- SiGe7 (space group Cmm2), under -1% of biaxial strain in the (110) plane: HSEsol calculated widest gap in the density of states around E_F 0.703 eV, calculated energy separation between the highest filled and lowest empty states 0.703 eV
- ordered Ge0.25Si0.75O2 (space group P2/m): rev-vdW-DF2 calculated widest gap in the density of states around E_F 3.418 eV, calculated energy separation between the highest filled and lowest empty states 3.418 eV
- ordered Hf0.25Zr0.75O2 (space group Pmm2), F_O defect (site 1 of 6), 12.5% F: r2SCAN calculated widest gap in the density of states around E_F 3.888 eV, calculated energy separation between the highest filled and lowest empty states 0.000 eV
- ordered Ga1.5Al0.5O3 (space group Cm), V_O (q = 0) defect (site 2 of 6), 30-atom cell: PBE calculated widest gap in the density of states around E_F 2.881 eV, calculated energy separation between the highest filled and lowest empty states 2.881 eV [lab value: Ga1.5Al0.5O3 (alloy, monoclinic beta, C2/m): band gap 5.15 eV (film, XPS energy loss onset)]
- NaBiF6 (space group Fm-3m): HSE06 calculated widest gap in the density of states around E_F 5.398 eV, calculated energy separation between the highest filled and lowest empty states 5.087 eV
- In2GaAlO6 (space group P-6m2), Pb substituting for In, 1 in 6: PBE (remark: doubtful: the moment doesn't fit the electron count, so bands are partly filled on this k-mesh) calculated widest gap in the density of states around E_F 0.946 eV, calculated energy separation between the highest filled and lowest empty states 0.000 eV
- ordered Sn0.5Ge0.5O2 (space group Cmmm): PBEsol calculated widest gap in the density of states around E_F 0.549 eV, calculated energy separation between the highest filled and lowest empty states 0.549 eV
- Zr3Si3N8 (space group R3), neutral Zr vacancy, 28-atom cell: PBE (remark: doubtful: the moment doesn't fit the electron count, so bands are partly filled on this k-mesh) calculated widest gap in the density of states around E_F 1.707 eV, calculated energy separation between the highest filled and lowest empty states 0.000 eV
- ordered CuIn0.5Al0.5O2 (space group P-3m1): HSEsol calculated widest gap in the density of states around E_F 1.978 eV, calculated energy separation between the highest filled and lowest empty states 1.978 eV
- Zr2PdNiSn2 (space group R3m), Sn_Ni (q = 0) defect, 24-atom cell: PBEsol calculated widest gap in the density of states around E_F 0.363 eV, calculated energy separation between the highest filled and lowest empty states 0.000 eV
- AlBN2 (space group P-4m2), Al_B (q = 0) defect, 32-atom cell: SCAN calculated widest gap in the density of states around E_F 3.601 eV, calculated energy separation between the highest filled and lowest empty states 3.601 eV
- 2H-SiC (space group P63mc), N substituting for C, 1 in 18: PBEsol calculated widest gap in the density of states around E_F 2.239 eV, calculated energy separation between the highest filled and lowest empty states 0.000 eV [lab value: undoped SiC (2H, P63mc): band gap 3.2 eV]
- MgZn2O3 (space group P-3m1), neutral Zn vacancy, under +3% of biaxial strain in the (0001) plane ({111} on the underlying cubic axes), 24-atom cell: PBEsol calculated widest gap in the density of states around E_F 1.872 eV, calculated energy separation between the highest filled and lowest empty states 0.000 eV [lab value: MgZn2O3 (alloy, P63mc): band gap 3.99 eV (film, optical transmission)]
- GeSe, nanosheet: revPBE calculated widest gap in the density of states around E_F 0.934 eV, calculated energy separation between the highest filled and lowest empty states 0.934 eV
- delafossite CuInO2 (space group R-3m), In_Cu (q = 0) defect, 28-atom cell: PBE0+D3(BJ)-ATM calculated widest gap in the density of states around E_F 1.525 eV, calculated energy separation between the highest filled and lowest empty states 1.525 eV
- BaZrO3 (space group R-3m), Bi substituting for Zr, under -2% of biaxial strain in the (111) plane, 25% Bi: r2SCAN calculated widest gap in the density of states around E_F 1.646 eV, calculated energy separation between the highest filled and lowest empty states 0.000 eV [lab value: undoped BaZrO3 (cubic perovskite, Pm-3m): band gap 5.3 eV]